First-principles data

AlCl₃ (space group #63)
functional: HSE06@PBE
theoretical smallest direct gap: 4.445 eV

CuSnO₂ (space group #99)
functional: revPBE+D3(BJ)
density of states within about 0.2 eV of the Fermi level: 0.363 states/eV per atom
mean Fermi velocity: 3.780 10⁵ m/s

GeZr₂O₆ (space group #5), +1.5% uniaxial strain along [001], other dimensions held
functional: mBJ
remark: doubtful
hole mass (harmonic mean over directions): 4.401 m_e

HfSn₂SiO₈ (space group #35), -2.25% uniaxial strain along [010], other dimensions held
functional: SevenNet-l3i5+D3(BJ) (machine-learned potential)
energy relative to the unstrained cell: 8.952 meV/atom
uniaxial stress, positive in tension: -11.73 GPa

Pb2ZrTiO6 (space group Imm2)
functional: PBEsol+U
mean electron effective mass: 0.31 electron masses

alpha-Ga₂O₃ (space group #167)
functional: MS2
mean electron effective mass: 0.22 electron masses
expt.: Ga2O3 (alpha (corundum, rhombohedral), R-3c): electron mass 0.316 m_e (film, along c, infrared ellipsometry)

CdMnSe₂ (space group #166), +1.2% biaxial strain in the (0001) plane
functional: GGA-PBEsol
net magnetic moment: 0.00 μB per atom

CaFCl (space group #216)
functional: HSE06@PBE
theoretical band gap: 8.21 eV

WRuN (space group #129), -1.2% uniaxial strain along [100]
functional: GGA-PBEsol
volume: 11.3 Å³ per atom

AgFe₃F₁₀ (space group #9)
functional: PBE+U
net magnetic moment: 0.00 μB per atom

FePtNi₂ (space group #47)
functional: EAM (force field)
shear modulus (Hill average): 56.71 GPa
Young's modulus (Hill average): 154.6 GPa
Poisson's ratio (Hill average): 0.363
longitudinal speed of sound in a polycrystal: 4.457 km/s
transverse speed of sound in a polycrystal: 2.068 km/s
elastic Debye temperature: 307.0 K

ordered Ta₀.₅Nb₀.₅S₄ (space group #89)
functional: PET-OMat-S (machine-learned potential)
volume: 18.6 Å³ per atom

ordered Ta₀.₅Nb₀.₅Ga₃ (space group #123)
functional: PET-OMat-S (machine-learned potential)
volume: 16.1 Å³ per atom

Co4Al3Si (space group R3), +0.8% biaxial strain in the (0001) plane
functional: GGA-PBE
density of states within about 0.2 eV of the Fermi level: 0.768 states/eV per atom
spin polarisation near the Fermi level: -1.40 %
largest spin moment on one atom: 0.473 μB
energy relative to the unstrained cell: 1.374 meV/atom
mean in-plane stress, positive in tension: 2.533 GPa

AuAg₃Sn₄ (space group #10)
functional: SevenNet-l3i5 (machine-learned potential)
bulk modulus: 60 GPa

FeIr₃Ni₂ (space group #156)
functional: r²SCAN
volume: 12.5 Å³ per atom

Mg2TiSiO6 (space group R3), -2.4% uniaxial strain along [0001]
functional: rigid-ion Morse (force field)
energy relative to the unstrained cell: 4.964 meV/atom
uniaxial stress, positive in tension: -6.719 GPa

rock-salt RbF
functional: PBE+D4
volume: 23.4 Å³ per atom
expt.: volume 22.43 Å³/atom (diffraction)

ordered SrZr₀.₅Ti₀.₅O₃ (space group #225), on the lattice of Ba2ZrTiO6
functional: SCAN
theoretical smallest direct gap: 2.740 eV

ordered Hf₀.₅Zr₀.₅N (space group #43)
functional: MACE-MPA-0 (machine-learned potential)
bulk modulus: 250 GPa

MnFeCo3Ni3 (space group P-4m2)
functional: MEAM (force field)
elastic constant C44: 93.49 GPa
Poisson's ratio (Hill average): 0.326
longitudinal speed of sound in a polycrystal: 5.902 km/s
transverse speed of sound in a polycrystal: 3.002 km/s
elastic Debye temperature: 446.5 K

NbMo4 (space group I4/mmm)
functional: GGA-PBE
theoretical band gap: 0.00 eV

Al₇Ga₂P₃As₆ (space group #8), -4.5% uniaxial strain along [100]
functional: HSE06@PBE
theoretical smallest direct gap: 2.307 eV

CoAg (space group #187), -3% uniaxial strain along [11-20]
functional: EAM (force field)
energy relative to the unstrained cell: 6.421 meV/atom
uniaxial stress, positive in tension: -4.993 GPa